Calculated properties

r2SCAN predicts that Fe3GaB (space group C2/m) has an incompressibility of 164 GPa.
r2SCAN gives calcia (space group Cmcm) an electron DOS mass of 0.56 m0, a hole DOS mass of 1.66 m0, a smallest splitting between the lowest and next conduction bands near the conduction band minimum of 1.56 eV, an electron effective mass in the lightest direction of 0.42 m0, a heaviest principal electron mass of 0.70 m0 and an energy of the lowest opposite-spin conduction state above the conduction band minimum of 0.00 eV. Experiment gives CaO (phase not stated) an electron mass of 0.5 m_e (700 K, Hall mobility).
r2SCAN gives Cr4C3N (space group Pmm2) a total magnetic moment per atom of 0.0 μB per atom.
r2SCAN gives Mg2NiRhAs2 (space group P-4m2) a rigidity modulus of 35 GPa and an E-modulus of 94 GPa.
r2SCAN gives LaCo4P12 (space group Im-3) a formation energy of -0.6 eV per atom.
r²SCAN (on a learned potential's structures, which DFT didn't relax again where its forces were small, with any size correction from that potential's own relaxations) gives GaAlTiO5 (space group Pnma) (ion: H, by: interstitial, directions: 1) a hydrogen interstitial migration energy along the most favorable pathway of 0.22 eV.
r2SCAN predicts that the (211) surface of Ag2Ir2O7 (space group Fd-3m) has a surface energy γ of 1.4 J/m^2.
r²SCAN+rVV10 predicts that LaNbO4 (space group P21/c) has a mean atomic volume of 14 Å^3/atom. Measurements on LaNbO4 (C2/c) find a volume of 13.95 Å³/atom (diffraction).